Simulation summary

| Crystal | Symmetry | System | lab value | Functional | Remark | Result |
|---|---|---|---|---|---|---|
| BaB2HfO6 | R-3 | Bi substituting for Hf, 1 in 4 | - | hybrid DFT (HSE06) | - | theoretical widest gap near the Fermi level 4.401 eV; theoretical gap between filled and empty levels 1.121 eV; net spin moment of the cell 1 μB; largest spin moment on one atom 0.221 μB |
| K4OBr2 | I4/mmm, No. 139 | - | - | DFT-LDA | - | theoretical widest gap near the Fermi level 0.826 eV; theoretical gap between filled and empty levels 0.826 eV |
| In2GaAlSb4 | P-4m2, No. 115 | B_Ga, 1-in-4 replacement | - | HSEsol | - | theoretical widest gap near the Fermi level 0.513 eV; theoretical gap between filled and empty levels 0.513 eV |
| Sc3Ga2Al3N8 | P3m1, No. 156 | neutral V_Al (site 3 of 3), cell size N_atoms = 64 | - | DFT (PBEsol) | doubtful: the moment doesn't fit the electron count, so bands are partly filled on this k-mesh | theoretical widest gap near the Fermi level 1.486 eV; theoretical gap between filled and empty levels 0.000 eV |
| stannite-type CZTSe | - | Si_Sn, 1-in-4 replacement | undoped Cu2ZnSnSe4 (tetragonal, I-4): band gap 1.0 eV | PBE0 | - | theoretical widest gap near the Fermi level 1.452 eV; theoretical gap between filled and empty levels 1.452 eV |
| Ba10Sr5O13Br2 | P1, No. 1 | widely separated impurity pair | - | hybrid DFT (HSE06) | - | theoretical widest gap near the Fermi level 3.534 eV; theoretical gap between filled and empty levels 0.000 eV |
| FrTl3I4 | Cmmm, No. 65 | Zn_Tl (site 1 of 2), 1-in-12 replacement | - | BEEF-vdW | - | theoretical widest gap near the Fermi level 1.431 eV; theoretical gap between filled and empty levels 0.370 eV |
| BeAs2 | C2/c | P substituting for As (site 2 of 5), 1 in 16 | - | HSE12s | - | theoretical widest gap near the Fermi level 1.056 eV; theoretical gap between filled and empty levels 1.056 eV |
| Ga2S2Te | I41md, No. 109 | Cu_Ga, 1-in-16 replacement | - | GW (G0W0 from r2SCAN) | - | theoretical widest gap near the Fermi level 2.103 eV |
| CsAcSSe | R3m | neutral S-on-Se antisite, 28-atom cell | - | DFT (PBEsol) | - | theoretical widest gap near the Fermi level 2.578 eV; theoretical gap between filled and empty levels 2.578 eV |
| Sb2AsSe2 | C2/m | Bi substituting for Sb (3-fold site), 1 in 12 | - | HSEsol | - | theoretical widest gap near the Fermi level 0.252 eV; theoretical gap between filled and empty levels 0.252 eV |
| monoclinic arsenic triselenide | - | I_Se (site 2 of 3), 1-in-24 replacement | undoped As2Se3 (P21/c): band gap 1.8 eV | HSE06+D3(BJ) | doubtful | theoretical widest gap near the Fermi level 0.932 eV |
| 2H-WTe2 | P63/mmc | Sn substituting for Te, 1 in 16 | WTe2 (6-layer polytype, Pmn21): band gap 0.03 eV (film, doped, 2 layers, 10 K, ARPES) | r2SCAN+rVV10 | - | theoretical widest gap near the Fermi level 0.389 eV; theoretical gap between filled and empty levels 0.000 eV |
| lithium niobite (LiNbO2) | - | In_Nb, 1-in-8 replacement | - | HSEsol | - | theoretical widest gap near the Fermi level 1.374 eV; theoretical gap between filled and empty levels 0.121 eV |
| NiAs-type BaO | P63/mmc | Rb substituting for Ba, 1 in 18 | undoped BaO (Fm-3m): band gap 3.95 eV | vdW-DF-cx | - | theoretical widest gap near the Fermi level 2.653 eV; theoretical gap between filled and empty levels 0.000 eV |
| K2P2O5F2 | C2/c, No. 15 | neutral Cu_i, cell size N_atoms = 44 | - | hybrid DFT (HSE06) | - | theoretical widest gap near the Fermi level 4.119 eV; theoretical gap between filled and empty levels 0.000 eV |